Q: What does r²SCAN give for the Mg3MnO4(100) surface (I4/mmm) (film thickness 4.3 Å) (remark: not the ground state)?
A: The largest local spin magnetic moment μ_spin is 4.304 μB.

Q: What does r²SCAN+D3(BJ) give for the (010) surface of La5NS4 (R-3m) (7.9 Å film)?
A: The workfunction is 2.0 eV.

Q: What does r²SCAN give for the PdNiCu4(110) surface (P4/mmm) (film thickness 9.4 Å)?
A: The workfunction is 4.8 eV.

Q: What does GGA-PBEsol give for Si substituting for P (SiP) in BaMnP2Se8 (P-3) (substituted fraction x = 1/6) (remark: doubtful: the moment doesn't fit the electron count, so bands are partly filled on this k-mesh)?
A: The net spin magnetic moment per cell is 8.99 μB and the largest local spin magnetic moment μ_spin is 2.637 μB.

Q: What does SevenNet-l3i5 (machine-learned potential) give for CdSnS2 (P63mc)?
A: The volume per atom is 27 Å³/atom.

Task: estimate the r²SCAN+rVV10 result for Ti substituting for Mn (TiMn) in Mn2Pt9Sn (P4/mmm) (substituted fraction x = 1/4).
Answer: density of states within about 0.4 eV of the Fermi energy 0.605 states/eV per atom, spin polarisation of the electronic states near the Fermi level 15.83 %, net spin magnetic moment per cell 14.74 μB and largest local spin magnetic moment μ_spin 4.212 μB

Q: What does GGA-PBEsol give for the Mg5In6Al(001) surface (Immm) (film thickness 13.6 Å)?
A: The workfunction is 4.0 eV.

Task: estimate the r²SCAN result for the Ca3PdCu(010) surface (P2_1/m) (film thickness 8.3 Å).
Answer: γ_surf 0.8 J/m^2

Task: estimate the rev-vdW-DF2 result for the RbLi2YCl6(11-20) surface (R-3) (film thickness 13.0 Å).
Answer: electron affinity χ 2.9 eV

Task: estimate the GGA-PBEsol result for Cu2TeSe3 (Cc).
Answer: bulk modulus B_0 43 GPa

Task: estimate the mTASK result for RbIn5S8 (C2/m).
Answer: calculated largest gap near E_F 2.872 eV and calculated energy separation between the highest filled and lowest empty states 2.872 eV

Task: estimate the SevenNet-l3i5 (machine-learned potential) result for MgY3N (R-3c) (remark: doubtful).
Answer: elastic stiffness c44 36.89 GPa, polycrystalline Poisson's ratio ν (Hill average) 0.296, longitudinal sound speed in the polycrystalline material 5.286 km s⁻¹, aggregate shear-wave velocity V_S 2.843 km s⁻¹ and Debye temperature derived from elastic moduli 331.2 K

Q: What does rVV10 give for La substituting for Hf (site 1 of 2) in HfSnS4 (P3m1) (1 in 6) (remark: doubtful)?
A: The net spin magnetic moment per cell is 0.375 μB and the largest local spin magnetic moment μ_spin is 0.089 μB.

Task: estimate the HSE12s result for the Zr3PtCu2Al3(10-10) surface (P-62m) (film thickness 11.4 Å).
Answer: calculated band gap 0.0 eV

Task: estimate the GGA-PBEsol result for the (100) surface of NaNpCO5 (Pmn21) (7.3 Å film) (remark: doubtful).
Answer: workfunction 2.9 eV

Task: estimate the PBEsol+D3(BJ) result for Ga4Al3InAs6Sb2 (Cm) (remark: doubtful: it includes the strain energy of another functional's geometry).
Answer: alloy formation enthalpy from the Cmm2 parent compounds Ga2Al2As3Sb and Ga2In2As3Sb 4.943 meV per atom

Q: What does HISS give for the K3BP2(110) surface (C2/c) (film thickness 18.5 Å)?
A: The ionization potential (IP) is 3.3 eV.

Task: estimate the PET-OMAD-S (machine-learned potential) result for a neutral Mo vacancy in TiMoAlC (P63mc) (32-atom cell, from the pure elements).
Answer: formation energy E_f 3.7 eV

Q: What does r²SCAN give for MgZn3Ga2P2N8 (P1)?
A: The hole eff. mass (directional harmonic avg.) is 1.061 m₀, the polycrystalline shear modulus in the Voigt-Reuss-Hill approximation is 103.6 GPa, the E_VRH is 263.2 GPa, the alloy formation enthalpy from the Pmn21 parent compounds Mg2GaPN4 and Zn2GaPN4 is -2.059 meV per atom, the polycrystalline Poisson's ratio ν (Hill average) is 0.270 and the longitudinal sound speed in the polycrystalline material is 7.971 km s⁻¹.

Task: estimate the WC result for the (11-20) surface of Mg2PbS3 (P-3m1) (7.6 Å film).
Answer: ionization potential (IP) 5.1 eV

Experimentally, undoped RbBr (Fm-3m) has an optical gap of 6.6 eV (lowest absorption peak).
Q: What does HSE give for S substituting for Br (SBr) in NaCl-type RbBr (substituted fraction x = 1/16) (remark: doubtful: the cells may be in different spin or electronic states, so their differences needn't come from the stated change)?
A: The calculated largest gap near E_F is 2.620 eV and the calculated energy separation between the highest filled and lowest empty states is 1.953 eV.

Task: estimate the r²SCAN result for a neutral Si vacancy (site 1 of 3) in SnSi5Ge6 (P2) (24-atom cell).
Answer: average displacement of first-nearest-neighbor atoms away from the defect site -0.180 Å and greatest distance moved by any host atom 0.221 Å

Task: estimate the r²SCAN+D3(BJ)-ATM result for Al substituting for In (AlIn) (site 4 of 4) in In6P5As (Pmm2) (substituted fraction x = 1/12).
Answer: calculated largest gap near E_F 1.059 eV and calculated energy separation between the highest filled and lowest empty states 1.059 eV

Task: estimate the HSE result for the matlockite-type BaFCl(100) surface (P4/nmm) (film thickness 10.9 Å).
Answer: ionization potential (IP) 6.9 eV